First-principles data

Compound; Space group; System; Functional; Remark; Result; experiment
Ga3N2As; Imm2; -; vdW-DF2; -; D(E) averaged from about 0.4 eV below to about 0.4 eV above EF 0.047 states/eV per atom; -
WNbAl10; P312; -; PBEsol; -; "D(E) averaged from about 0.4 eV below to about 0.4 eV above EF 0.419 states/eV per atom; G_Hill 90.52 GPa; Hill-averaged Young's modulus 217.9 GPa; c11 229.0 GPa; c12 63.86 GPa; c13 64.08 GPa"; -
CaLuCo2Ge2; C2/m; -; PBEsol; -; "D(E) averaged from about 0.4 eV below to about 0.4 eV above EF 0.803 states/eV per atom; largest normal-mode wavenumber at the simulation cell's Brillouin-zone center 246.4 cm^-1"; -
BaMgAu2Zn2; C2/m; -; SOGGA; -; D(E) averaged from about 0.4 eV below to about 0.4 eV above EF 0.446 states/eV per atom; -
Ba6Sr2CaZn3; Cmm2; -; HISS+SOC; -; "D(E) averaged from about 0.4 eV below to about 0.4 eV above EF 1.000 states/eV per atom; mixing enthalpy with respect to P4mm Ba2SrZn and P4mm Ba2CaZn 1.592 meV atom⁻¹"; -
TaIr2Au; Immm; -; optB88-vdW; -; D(E) averaged from about 0.4 eV below to about 0.4 eV above EF 0.632 states/eV per atom; -
TiMo3Se2Te6; P3m1; -; optB88-vdW; -; D(E) averaged from about 0.4 eV below to about 0.4 eV above EF 0.325 states/eV per atom; -
CaLa2InS; P4/mmm; -; HSE06; -; "D(E) averaged from about 0.4 eV below to about 0.4 eV above EF 0.440 states/eV per atom; largest normal-mode wavenumber at the simulation cell's Brillouin-zone center 389.8 cm^-1"; -
Sc3LaAl8; P3m1; -; r²SCAN+SOC; -; D(E) averaged from about 0.4 eV below to about 0.4 eV above EF 0.561 states/eV per atom; -
iron(II) oxide; Cmcm; -; OFR2; -; "D(E) averaged from about 0.4 eV below to about 0.4 eV above EF 0.642 states/eV per atom; largest single-site spin moment (m_max) 3.375 Bohr magnetons"; FeO (Fm-3m): ordered moment 4.03 μB (for Fe, for the composition Fe₀.₉₉O, at 8 K, by neutron diffraction, on a powder)
Co3InN; Pm-3m; -; SOGGA; -; "D(E) averaged from about 0.4 eV below to about 0.4 eV above EF 0.789 states/eV per atom; electron spin polarization in an energy window around EF -36.26 %; largest single-site spin moment (m_max) 0.855 Bohr magnetons"; -
ordered HfS1.25Te0.75; Pm; under uniaxial strain of +1.6% in the [100] direction; r²SCAN+D3(BJ); -; "D(E) averaged from about 0.4 eV below to about 0.4 eV above EF 0.121 states/eV per atom; E_strain 2.171 meV atom⁻¹; σ_uniaxial (tensile > 0) 1.691 GPa"; -
BaSrCuO2Se; I4/mmm; +1.5% biaxial strain in the (001) plane, other dimensions held; MS0; -; D(E) averaged from about 0.4 eV below to about 0.4 eV above EF 0.322 states/eV per atom; -
In4Al2N5As; P3m1; -; optB88-vdW; -; D(E) averaged from about 0.4 eV below to about 0.4 eV above EF 0.059 states/eV per atom; -
La2NiPdMn2Ge4; C222; -; HISS; -; "D(E) averaged from about 0.4 eV below to about 0.4 eV above EF 0.243 states/eV per atom; electron spin polarization in an energy window around EF 6.48 %; largest single-site spin moment (m_max) 4.350 Bohr magnetons"; -
Nb2Ag; C2/m; -; optB88-vdW; -; D(E) averaged from about 0.4 eV below to about 0.4 eV above EF 0.700 states/eV per atom; -
SrNbO3; R-3c; -; WC; -; D(E) averaged from about 0.4 eV below to about 0.4 eV above EF 0.259 states/eV per atom; -
Ca2IrAgN; P4/mmm; -; rSCAN; -; D(E) averaged from about 0.4 eV below to about 0.4 eV above EF 0.369 states/eV per atom; -
Ta3B4; Immm; -; HSE06; -; D(E) averaged from about 0.4 eV below to about 0.4 eV above EF 0.230 states/eV per atom; -
Ta3P5; Cmcm; under biaxial strain of +3% in the (010) plane, other dimensions fixed; PBEsol; doubtful: this method may have relaxed the cell to another structure than the given one; "D(E) averaged from about 0.4 eV below to about 0.4 eV above EF 0.468 states/eV per atom; E_strain 23.83 meV atom⁻¹; mean in-plane stress (negative in compression) 6.717 GPa"; -
TaAl2; P4/mmm; -; TPSS; -; D(E) averaged from about 0.4 eV below to about 0.4 eV above EF 0.645 states/eV per atom; -
Hg4SnGe3S4; P3m1; -; PBEsol; -; D(E) averaged from about 0.4 eV below to about 0.4 eV above EF 0.158 states/eV per atom; -
Sr2Rh3Mg; R-3m; -; TPSS; doubtful: the average over energy may be far from the value at the Fermi level itself, and can even change the other way; D(E) averaged from about 0.4 eV below to about 0.4 eV above EF 0.919 states/eV per atom; -
Zr2Co3Al; R-3m; -; r2SCAN; -; D(E) averaged from about 0.4 eV below to about 0.4 eV above EF 0.950 states/eV per atom; -